Computed values

Cs2SrF4(110) surface in Pbam, no. 55 by r²SCAN → γ_surf 0.26 J/m^2
Ge3I4Br2 in P-3m1, no. 164 by r²SCAN+D4 → fraction of the Wulff shape covered by the predominant {hkl} family 39 %, equilibrium morphology flatness 1.62, elongation of the Wulff shape 1, Wulff shape sphericity Ψ 0.89, E_f of a 5 nm nanoparticle -0.345 eV per atom
CsK3Si2As4(001) surface in C2/m, no. 12 by r²SCAN+rVV10 (remark: about 0.9 eV more on a face of like energy) → depth of the valence band maximum below the vacuum level in semilocal DFT 1.66 eV, EA (semi-local DFT) 0.36 eV
Ti6GaGe5Sb4Te2 in Pmm2 by r²SCAN → theoretical density 6.90 g cm⁻³, energy above the convex hull of competing phases 42 meV/atom, energy of cohesion 4.11 eV per atom, N(EF) 0.42 per eV per atom
Ac4PoTe5 in Pmc21 by r²SCAN+rVV10 → theoretical density 7.69 g cm⁻³, energy above the convex hull of competing phases 4 meV/atom, energy of cohesion 4.90 eV per atom
NaCdAlP2 in P2/m, no. 10 by r²SCAN → volume per atom 21.3 Å³/atom
Ca2Mg2Zn4As2Te3Se2 in R3m, no. 160, neutral missing Te atom by r²SCAN+rVV10 → change in net spin moment caused by a single vacancy 0.00 μ_B
ordered CdTe0.5S0.5 in P3m1, no. 156 by r²SCAN+rVV10 → heat of formation -0.60 eV per atom
BeWO4 in Pm-3n, no. 223 by DD-RSH-CAM with spin-orbit coupling → theoretical DD-RSH-CAM minimum direct gap minus fundamental gap 0.00 eV
GaAl2Te3 in Cmc2_1, no. 36 by r²SCAN+D4 → rigidity modulus 12 GPa, modulus of elasticity in tension 30 GPa
TlMoO3(110) surface in Pm-3m, no. 221 by r²SCAN+rVV10 → γ_surf 0.77 J/m^2
beta-Si3N4 by r²SCAN+rVV10 → volume per atom 10.4 Å³/atom; vs observed: volume = 10.40 Å³/atom (295 K, diffraction)
Li2FeW3O12 in P-1, no. 2 by r²SCAN+U → maximum magnetic moment on an individual atom 3.49 μ_B, magnetization 0.00 T, ferromagnetic stabilization energy relative to the lowest competing magnetic order -6 meV per magnetic atom
MgCdZn3O5 in Pna2_1, no. 33 by HSE → magnetization M 0.00 μ_B/atom
Ni6Co2O9 in P-31m, no. 162 by HSE → theoretical band-gap energy 3.87 eV
L21 Co2TaAl by r²SCAN → maximum magnetic moment on an individual atom 1.18 μ_B, magnetization 0.45 T, absolute value of the spin polarization at EF 100 %, ferromagnetic stabilization energy relative to the lowest competing magnetic order 131 meV per magnetic atom; vs observed: ordered moment = 0.75 μB (for Co), saturation moment per atom = 0.375 μB
Tl2ThTe3 in Fddd, no. 70 by r²SCAN+rVV10 → magnetization M 0.00 μ_B/atom
Pt8Ag14F in P2/m by r²SCAN → heat of formation -0.13 eV per atom
Li2LaSi2C in I4/mmm, no. 139 by GGA-PBEsol → volume per atom 17.4 Å³/atom
Cd2GeTe4 in I-4, no. 82 by r²SCAN+rVV10 → theoretical density 5.84 g cm⁻³, energy above the convex hull of competing phases 5 meV/atom, energy of cohesion 2.70 eV per atom
hexagonal delafossite YCuO2 by HSE06 with spin-orbit coupling where it matters, at 300 K → conduction-band DOS effective mass from HSE06 1.78 m_0
MgCrO4 in P3_121, no. 152 by HSE → theoretical band-gap energy 4.39 eV
elpasolite Cs2NaBiCl6 by r²SCAN+rVV10 → B0 24 GPa
Ga2Al4O9 in P3c1, no. 158 by r²SCAN → B0 248 GPa
CdS in Cmmm, no. 65 by r²SCAN → heat of formation -0.68 eV per atom; vs observed: CdS (hexagonal, P63mc): formation enthalpy = -161.9 kJ/mol
LiCu3ZnSi2S7 in Cc, no. 9 by HSE → theoretical band-gap energy 1.74 eV
PbO in Pnma, no. 62 by r²SCAN → heat of formation -1.20 eV per atom; vs observed: PbO (phase not stated): formation enthalpy = -217.32 kJ/mol (298.15 K)
YAlTe3 in Cmc2_1, no. 36 by r²SCAN+rVV10 → magnetization M 0.00 μ_B/atom
PbB2O4(001) surface in P2/c, no. 13 by r²SCAN → γ_surf 0.24 J/m^2
(NS2)(AsF6) in C2/m by r²SCAN+rVV10 → theoretical density 2.93 g cm⁻³, energy above the convex hull of competing phases 60 meV/atom, energy of cohesion 3.46 eV per atom; vs observed: density = 2.66 g/cm³ (monoclinic, single crystal, 293 K, X-ray density, X-ray diffraction)
C15 CaAl2 by r²SCAN → rigidity modulus 47 GPa, modulus of elasticity in tension 112 GPa; vs observed: Young's modulus = 85.5 GPa (nanoindentation)
Li2HgZnGa2S6(110) surface in C2, no. 5 by r²SCAN → γ_surf 0.51 J/m^2